Crystal & Space group & Method & net magnetization [μB/atom] & measured \\
\hline
sodium beryllium oxide Na$_3$BeO$_3$ & P2$_1$/c, no. 14 & r2SCAN & 0.1 & - \\
Sc-Ni-Bi compound ScNi$_4$Bi & F$\bar{4}$3m, no. 216 & r2SCAN & 0.2 & - \\
Pd-Pt-Ag compound Pd$_2$PtAg & R3m, no. 160 & r2SCAN & 0.2 & - \\
Al$_3$B$_4$O$_{12}$Pu & C2, no. 5 & r2SCAN & 0.2 & - \\
barium lanthanum neptunium oxide Ba$_3$LaNp$_2$O$_9$ & Cm, no. 8 & r2SCAN & 0.0 & - \\
niobium cobalt arsenide Nb$_2$CoAs & P2$_1$/m, no. 11 & r2SCAN & 0.0 & - \\
Y-Fe-Al compound Y$_2$Fe$_2$Al & Immm, no. 71 & r2SCAN & 0.0 & - \\
thallium scandium neptunium selenide Tl$_4$Sc$_3$NpSe$_8$ & R$\bar{3}$m, no. 166 & r2SCAN+rVV10 & 0.0 & - \\
RhPdBaO6 & P312 & r2SCAN & 0.0 & - \\
Fe4Pd15Cu & P4/mmm & r2SCAN & 0.9 & - \\
sodium uranium hafnium nitride Na$_3$U$_2$HfN$_6$ & C2/m, no. 12 & r2SCAN & 0.0 & - \\
Ce$_3$N$_2$O & Immm, no. 71 & r2SCAN & 0.0 & - \\
UCr6S8 & R-3 & r2SCAN & 0.0 & - \\
FeNi & P-6m2 & r2SCAN & 1.7 & FeNi (alloy, Fm-3m): saturation moment per atom 1.64 μB (magnetic induction) \\
F$_8$GeH$_2$K & P$\bar{1}$, no. 2 & r2SCAN & 0.1 & - \\
Nb2Co3Si & P63/mmc & r2SCAN & 0.0 & - \\
As$_2$Co$_2$EuO$_8$ & R$\bar{3}$, no. 148 & r2SCAN+U & 0.1 & - \\
PuSbO5 & C2/c & r2SCAN & 0.0 & - \\
6H-B phase of Ba$_3$NiO$_9$Sb$_2$ & - & r2SCAN+U & 0.0 & - \\
sodium cadmium manganese chloride Na$_2$CdMnCl$_6$ & R3, no. 146 & r2SCAN+U & 0.0 & - \\
strontium calcium fluoride SrCa$_2$F$_7$ & C2/m, no. 12 & r2SCAN & 0.0 & - \\
VCr3Rh4 & I4/mmm & r2SCAN & 0.0 & - \\
PuTh3Sr4N8 & R-3m & r2SCAN & 0.2 & - \\
Zr-Cr-Fe compound ZrCrFe & C2/m, no. 12 & r2SCAN & 0.6 & - \\
V-W-Al compound VW$_2$Al$_8$ & C2/m, no. 12 & r2SCAN & 0.1 & - \\
Sc-Rh-Ga compound Sc$_6$Rh$_2$Ga & Immm, no. 71 & r2SCAN & 0.0 & - \\
V-Zn compound V$_3$Zn$_4$ & P2$_1$/m, no. 11 & r2SCAN & 0.0 & - \\
gadolinium yttrium oxide Gd$_3$Y$_{13}$O$_{24}$ & P1, no. 1 & r2SCAN & 0.2 & - \\
scandium hafnium titanium antimonide ScHfTi$_2$Sb$_2$ & I4mm, no. 107 & r2SCAN & 0.0 & - \\
K2CuCrS4 & Fddd & r2SCAN+rVV10 & 0.1 & - \\
Rh-Mn-Al compound Rh$_2$MnAl & P4/mmm, no. 123 & r2SCAN & 1.1 & - \\
barium copper fluoride BaCu$_4$F$_{12}$ & Im$\bar{3}$m, no. 229 & r2SCAN & 0.0 & - \\